Computed values

diniobium carbide (P-3m1, trigonal), Al_Nb defect, 1 in 18
functional: HSE03
density of states within about 0.4 eV of the Fermi level: 0.333 states/eV per atom

ordered HfS0.2Se1.8 (Cm, monoclinic)
functional: PET-OMat-S+D3(BJ) (machine-learned potential)
volume: 24.0 Å³ per atom

iron digermanide (I4/mcm, tetragonal), Co_Fe defect, 1 in 8
functional: PBEsol+DMFT
largest lasting moment of a d shell in the paramagnet: 1.007 μB
largest instantaneous moment of a d shell: 1.921 μB

V3NiO8 (C2, monoclinic), H_i^{×} defect, 24-atom cell
functional: HSE12s
net spin moment of the cell: 7 μB
largest spin moment on one atom: 1.754 μB

hexagonal tungsten disilicide, Pd_W defect, 1 in 9
functional: HSE06
calculated gap between filled and empty levels: 0.189 eV

Sn2Ge3SeTe4 (R3m)
functional: PBEsol
remark: doubtful
hole mass (harmonic mean over directions): 0.087 m_e

TaTe5 (Cmcm, orthorhombic), atomically thin sheet, 1 layer
functional: r2SCAN+D3(BJ)
mean distance to the nearest neighbour: 2.834 Å
height between the outermost atoms: 4.803 Å
lattice constant a: 3.794 Å
lattice constant b: 14.00 Å

Ba2ZnNAs (P2_1/m, monoclinic)
functional: MS-PBEl
formation energy: -0.76 eV per atom

In4Al3PAs6 (R3m), neutral As vacancy (site 4 of 6), 42-atom cell
functional: r2SCAN
mean outward shift of the defect site's first shell of neighbours: -0.362 Å
largest shift of a host atom: 0.522 Å

Pt3Cu (R-3m), (11-20) surface, 4.1 Å film
functional: optPBE-vdW
work function: 5.37 eV

AlHfNbO6 (P42nm), neutral Nb vacancy, 36-atom cell
functional: HLE17
net spin moment of the cell: 5.002 μB
largest spin moment on one atom: 1.040 μB

HfZrNi3 (Cmc2_1, orthorhombic)
functional: LDA
remark: doubtful: it includes the strain energy of another functional's geometry
energy of mixing from Zr2Ni3 and Hf2Ni3 in the Cmce structure: 1.131 meV/atom

Cr2Rh (Fd-3m, cubic), Mn_Cr defect, 1 in 16
functional: BLYP
remark: doubtful: it includes the strain energy of another functional's geometry
substitution energy: -0.01 eV

Zr2N2O(100) surface (I4/mmm, tetragonal), 10.0 Å film
functional: HSE06
electron affinity: 2.13 eV

MnP-type iridium monosilicide(010) surface, 4.9 Å film
functional: r2SCAN+SOC
work function: 5.07 eV
experiment: IrSi (Pnma): work function 5.08 eV (photoemission in UHV)

ordered Mg0.25Hg0.25Zn0.25Cd0.25S (Cm, monoclinic)
functional: PBEsol
formation energy: -0.74 eV per atom

La2Pd5Zn2 (P4/mmm)
functional: PBEsol
density of states within about 0.4 eV of the Fermi level: 0.428 states/eV per atom

Bi2SO6 (C2/c, monoclinic), H_O defect (site 1 of 3), 4.17% H
functional: vdW-DF-C09
net spin moment of the cell: 1 μB
largest spin moment on one atom: 0.596 μB

Zr3FeAl3Si2 (P-62m), (10-10) surface, 11.4 Å film
functional: HSE06
density of states within about 0.2 eV of the Fermi level: 0.222 states/eV per atom

Tl2InTiCl6 (R-3, rhombohedral), Mn_Ti defect, 1 in 4
functional: MS-PBEl
net spin moment of the cell: 7 μB
largest spin moment on one atom: 4.507 μB

Ru2CoNiAl4(100) surface (I4/mmm, tetragonal), 8.3 Å film
functional: r2SCAN
mean distance to the nearest neighbour: 2.472 Å
distance between the film's outermost nuclei: 6.307 Å
shortest distance between two atoms: 2.388 Å

CdAl2S3Se (P1, triclinic), S_Se^{×} defect, 35-atom cell, from the pure elements
functional: vdW-DF-C09
remark: doubtful: it includes the strain energy of another functional's geometry
formation energy: -0.61 eV

Ge6SiC (P1, triclinic)
functional: PBEsol
lattice constant a: 3.753 Å
lattice constant b: 6.562 Å
lattice constant c: 6.588 Å

Mg4Zn2CoNiF16 (P-1, triclinic)
functional: PBEsol
largest spin moment on one atom: 2.623 μB
energy of mixing from Mg2ZnCoF8 and Mg2ZnNiF8 in the P-1 structure: 0.246 meV/atom

Y6As5Bi (C2/m, monoclinic)
functional: PBEsol
density of states within about 0.4 eV of the Fermi level: 0.155 states/eV per atom

Hf2CuGa (Fm-3m)
functional: AM05
density of states within about 0.4 eV of the Fermi level: 0.503 states/eV per atom

WAgCu (I4mm, tetragonal)
functional: PBEsol
elastic Debye temperature: 305.6 K

YCu3Al2 (Cmmm, orthorhombic), Zr_Y defect, 1 in 6
functional: r2SCAN
density of states within about 0.4 eV of the Fermi level: 0.367 states/eV per atom

HfNi2As2(11-20) surface (P-3m1, trigonal), 3.9 Å film
functional: MS1
density of states within about 0.2 eV of the Fermi level: 0.543 states/eV per atom

V6Cr5In (Immm)
functional: SevenNet-l3i5 (machine-learned potential)
volume: 13.5 Å³ per atom

Pd2AuAl (P4/mmm, tetragonal)
functional: mBEEF
density of states within about 0.4 eV of the Fermi level: 0.308 states/eV per atom

CaAlSi (I4_1md, tetragonal)
functional: AM05
density of states within about 0.4 eV of the Fermi level: 0.378 states/eV per atom